Simulation summary

Compound & Symmetry & Case & Method & Remark & Volume [Å³ per atom] & expt. \\
\hline
LaRu3B2 & P6/mmm & - & PET-OMat-S (machine-learned potential) & - & 13.7 & volume = 13.63 Å³/atom (diffraction) \\
CsBrF$_{6}$ (cesium hexafluorobromate(V)) & #166 & - & r²SCAN & - & 18.3 & CsBrF6 (R-3): volume = 17.48 Å³/atom (diffraction) \\
Sr2UMgO6 & Fm-3m & - & r²SCAN & - & 13.9 & - \\
CSe$_{2}$ (carbon diselenide) & #60 & - & SevenNet-0+D3(BJ) (machine-learned potential) & doubtful: it relaxed to a cell whose proportions differ from the given one's by over 8% & 31.9 & - \\
CuPt-ordered Ga$_{2}$PAs & - & P = 0.5 GPa & LDA & - & 20.8 & - \\
Ti$_{3}$Co$_{3}$GeSi$_{2}$ & #174 & +3% strain applied along the [0001] axis & r²SCAN & - & 13.1 & - \\
Sc$_{8}$Ru$_{6}$CoRh & #65 & +1.5% strain applied along the [010] axis & r²SCAN & - & 16.3 & - \\
GaCl$_{3}$ (gallium chloride) & #2 & - & vdW-DF3-opt2 & - & 28.1 & GaCl3 (C2/m): volume = 29.31 Å³/atom (diffraction) \\
InGaSTe & #46 & P = 4.5 GPa & GGA-PBEsol & - & 22.7 & - \\
Rb$_{2}$AsGeH & #11 & - & GGA-PBEsol & - & 27.7 & - \\
FeHf$_{2}$Si$_{2}$ & #127 & - & PET-OMat-S (machine-learned potential) & - & 15.7 & - \\
LaNiRuSn$_{2}$ & #129 & - & PET-OMat-S (machine-learned potential) & - & 21.3 & - \\
CaGaNO & #29 & - & GGA-PBEsol & - & 13.9 & - \\
ReCo$_{3}$ & #194 & - & HSE & doubtful & 12.2 & - \\
RuFeCo$_{4}$ & #47 & - & SevenNet-0 (machine-learned potential) & - & 11.1 & - \\
Sb2Ga2PAs3 & F-43m & - & r²SCAN & - & 27.7 & - \\
Y4AlBi5 & I4/m & - & r²SCAN & - & 30.8 & - \\
WTi$_{2}$ & #2 & - & r²SCAN & - & 16.4 & - \\
Fe$_{5}$Co$_{3}$NiPd & #8 & - & EAM (force field) & - & 11.8 & - \\
Ru4CuAl5 & P4/mmm & +1.5% uniaxial strain along [100] & r²SCAN & - & 13.3 & - \\
MnB & Cmcm & +1.6% biaxial strain in the (010) plane & GGA-PBEsol & - & 8.2 & unstrained MnB (Pnma): volume = 8.59 Å³/atom (300 K, diffraction) \\
W$_{3}$OsS$_{4}$ & #2 & - & r²SCAN & - & 16.1 & - \\
TiSn$_{2}$Pt$_{2}$Se$_{10}$ & #156 & -1.2% strain applied along the [1$\bar{1}$00] axis & rev-vdW-DF2 & - & 23.0 & - \\
In3BN2As2 & Cm & - & SevenNet-l3i5 (machine-learned potential) & - & 18.0 & - \\
Cu$_{7}$S$_{5}$SeTe & #160 & - & GGA-PBEsol & - & 18.1 & - \\
A15 V$_{3}$Sb & - & - & LAK & - & 15.3 & volume = 14.71 Å³/atom (diffraction) \\
Sc$_{5}$PtAg$_{4}$ & #123 & - & MS1 & - & 19.5 & - \\
C22H12Te4 & P-1 & - & rVV10 & - & 12.8 & - \\
NaPrRuH6 & F-43m & - & PET-OMat-S (machine-learned potential) & - & 10.6 & - \\
In$_{2}$PAs & #164 & P$\bar{3}$m1 atomic arrangement with 12% mixed pairs & GFN1-xTB (tight binding) & doubtful: it relaxed to a cell whose proportions differ from the given one's by over 8% & 19.8 & - \\
Ti$_{5}$Co$_{4}$Al & #123 & - & r²SCAN & - & 13.9 & - \\
SrYFe2O5 & P4/mmm & - & GGA-PBEsol & - & 11.4 & - \\